Simulation summary

UAl3 (space group Pm-3m, cubic)
functional: DFT-r2SCAN
atomic volume: 19.7 Å^3/atom
measured: volume 19.23 Å³/atom (diffraction)

Y2Ir3Si (space group P63/mmc, hexagonal)
functional: DFT-PBEsol
atomic volume: 17.0 Å^3/atom

Li3ErCl6 (space group P321, trigonal)
functional: r2SCAN+rVV10
atomic volume: 20.8 Å^3/atom

LiSc2Ru (space group Fm-3m, cubic)
functional: r2SCAN+rVV10
atomic volume: 17.2 Å^3/atom

Zr3Sn2C2 (space group P-3m1)
functional: DFT-r2SCAN
atomic volume: 17.9 Å^3/atom

HfTiNi2P2 (space group Pmn21, orthorhombic)
functional: DFT-r2SCAN
atomic volume: 13.0 Å^3/atom

Ag
functional: DFT-r2SCAN
atomic volume: 17.3 Å^3/atom
measured: volume 16.87 Å³/atom (diffraction)

alphaII-VO(PO4)
functional: DFT-r2SCAN
atomic volume: 11.4 Å^3/atom
measured: VO(PO4) (Pnma): volume 11.87 Å³/atom (diffraction)

AgNbS2 (space group P63/mmc, hexagonal)
functional: r2SCAN+rVV10
atomic volume: 17.3 Å^3/atom

Nb5Te2S2 (space group C2/m)
functional: r2SCAN+rVV10
atomic volume: 19.0 Å^3/atom

K6Gd4O9 (space group P2/m)
functional: DFT-r2SCAN
atomic volume: 18.0 Å^3/atom

Rb4In2O3 (space group C2/m, monoclinic)
functional: optB86b-vdW
atomic volume: 26.6 Å^3/atom

Ca2Sc2Ru3H2 (space group I4/mmm)
functional: DFT-r2SCAN
atomic volume: 15.3 Å^3/atom

sulvanite Cu3VS4
functional: r2SCAN+rVV10
atomic volume: 19.0 Å^3/atom
measured: volume 19.59 Å³/atom (diffraction)

Li2CdGeSe4 (space group I-4, tetragonal)
functional: r2SCAN+rVV10
atomic volume: 24.5 Å^3/atom

HfTe2 (space group P63mc, hexagonal)
functional: optB88-vdW
atomic volume: 31.6 Å^3/atom

LiCl·H2O (space group Cmcm)
functional: DFT-r2SCAN
atomic volume: 11.1 Å^3/atom
measured: volume 11.10 Å³/atom (diffraction)

SrAgSb (space group P4/nmm, tetragonal)
functional: r2SCAN+rVV10
atomic volume: 27.8 Å^3/atom
measured: SrAgSb (P63/mmc): volume 27.93 Å³/atom (diffraction)

Li2RhPb (space group F-43m, cubic)
functional: r2SCAN+rVV10
atomic volume: 15.9 Å^3/atom

NaCl-type ThC
functional: DFT-PBEsol
atomic volume: 18.6 Å^3/atom

Sr3Cu2Au2 (space group Immm, orthorhombic)
functional: DFT-PBE
atomic volume: 27.1 Å^3/atom

Lu2MgS4 (space group Fd-3m, cubic)
functional: DFT-r2SCAN
atomic volume: 23.4 Å^3/atom
measured: volume 23.44 Å³/atom (diffraction)

KCd2As2 (space group P-3m1)
functional: DFT-r2SCAN
atomic volume: 27.7 Å^3/atom

Mg2Cu (space group Fddd, orthorhombic)
functional: DFT-r2SCAN
atomic volume: 17.6 Å^3/atom
measured: volume 18.22 Å³/atom (diffraction)